DFT (PBE) run on B2 ScRu finished: volume = 16.6 Å³ per atom [measured: volume 16.43 Å³/atom (diffraction)]